Calculated properties

When KI (space group No. 225) is calculated with DFT-PBE (remark: without LO-TO splitting), the highest phonon wavenumber at q = 0 (without LO–TO splitting) is 88 cm⁻¹. Measurements on KI (Fm-3m) find a highest zone-centre phonon of 101 cm⁻¹ (film, far-infrared transmission).